First-principles data

CoAl2 in Fm-3m was studied in DFT (r2SCAN), where its volume equals 15 Å³/atom. Within r2SCAN+rVV10, trigonal barium scandium tungsten oxide (Ba$_3$Sc$_2$WO$_9$) in P$\bar{3}$m1 is found to have a volume of 14 Å³/atom. Within DFT (r2SCAN), hexagonal lithium tungsten nitride (LiWN$_2$) in P6$_3$/mmc is found to have a volume of 10 Å³/atom. In experiments on DyCrO3 (Pnma), the volume is 11.01 Å³/atom (diffraction). DyCrO3 in Pnma was studied in r2SCAN+U, where its volume equals 11 Å³/atom. Within DFT (r2SCAN), PdBe3 in Pm-3m is found to have a volume of 10 Å³/atom. rhombohedral H$_2$N$_2$Ti$_3$ in R$\bar{3}$m was studied in DFT (r2SCAN), where its volume equals 8 Å³/atom. Within DFT (r2SCAN), tetragonal lithium magnesium nitride (Li$_4$MgN$_2$) in I4$_1$/amd is found to have a volume of 11 Å³/atom. cubic sodium scandium iridium hydride (NaScIrH$_6$) in F$\bar{4}$3m was studied in DFT (PBEsol), where its volume equals 9 Å³/atom. orthorhombic lead magnesium oxide (Pb$_2$MgO$_5$) in Cmcm was studied in hybrid DFT (HSE06), where its volume equals 14 Å³/atom. Within DFT (PBEsol), cubic bismuth tungsten oxide (BiWO$_3$) in Pm$\bar{3}$m is found to have a volume of 13 Å³/atom. tetragonal titanium tantalum germanide (Ti$_2$TaGe) in P4/mmm was studied in DFT (r2SCAN), where its volume equals 16 Å³/atom. Within DFT (r2SCAN), trigonal calcium telluride (CaTe$_3$) in P3$_1$21 is found to have a volume of 34 Å³/atom. trigonal MoSSe in P$\bar{3}$m1 was studied in r2SCAN+rVV10, where its volume equals 20 Å³/atom. rhombohedral sodium copper arsenide (NaCu$_4$As$_2$) in R$\bar{3}$m was studied in DFT (r2SCAN), where its volume equals 16 Å³/atom. Within r2SCAN+rVV10, orthorhombic barium strontium bismuth antimonide (BaSrBiSb$_2$) in Imm2 is found to have a volume of 35 Å³/atom. cubic intermetallic Na$_2$TlBi in Fm$\bar{3}$m was studied in DFT (r2SCAN), where its volume equals 28 Å³/atom. monoclinic AsCa$_2$O$_6$Sc in P2$_1$/c was studied in DFT (r2SCAN), where its volume equals 11 Å³/atom. Within r2SCAN+rVV10, monoclinic GeInLiTe$_4$ in Pc is found to have a volume of 33 Å³/atom. Within DFT (r2SCAN), TlCN in R3m is found to have a volume of 20 Å³/atom. Within DFT (PBE), cubic intermetallic Y$_2$PdAu in Fm$\bar{3}$m is found to have a volume of 23 Å³/atom. Within DFT (r2SCAN), monoclinic yttrium titanium molybdenum oxide (Y$_2$Ti$_3$MoO$_{12}$) in P2$_1$/c is found to have a volume of 11 Å³/atom. As measured, LiReO4 (P-1) has a volume of 14.47 Å³/atom (diffraction). monoclinic lithium rhenium oxide (LiReO$_4$) in P2/c was studied in DFT (r2SCAN), where its volume equals 11 Å³/atom. Within DFT (r2SCAN), hexagonal hafnium sulfide (Hf$_2$S) in P6$_3$/mmc is found to have a volume of 19 Å³/atom. Sn12As2P7 in P3m1 was studied in DFT (r2SCAN), where its volume equals 24 Å³/atom. When GeSe (Pnma) is measured, the volume is 22.91 Å³/atom (diffraction). rhombohedral GeSe in R3m was studied in vdW-DF-cx, where its volume equals 22 Å³/atom. Within DFT (r2SCAN), Zn2GaTaN4 in I-42m is found to have a volume of 12 Å³/atom. Within optB86b-vdW, rhombohedral AsAuGe in R3m is found to have a volume of 24 Å³/atom. Within DFT (r2SCAN), rhombohedral intermetallic La$_2$Cu$_3$Hg$_6$Cd$_8$ in R$\bar{3}$m is found to have a volume of 21 Å³/atom. Experiment gives SnF2 (P212121) a volume of 18.11 Å³/atom (diffraction). Within rev-vdW-DF2, beta-SnF2 in P212121 is found to have a volume of 18 Å³/atom. In experiments on Hg3Tl (Pm-3m), the volume is 24.72 Å³/atom (diffraction). cubic intermetallic Hg$_3$Tl in Pm$\bar{3}$m was studied in DFT (r2SCAN), where its volume equals 27 Å³/atom. monoclinic sodium actinium antimonide (NaAcSb$_2$) in P2$_1$/m was studied in r2SCAN+rVV10, where its volume equals 31 Å³/atom. LiBi2SbO6 in R3 was studied in hybrid DFT (HSE06), where its volume equals 14 Å³/atom.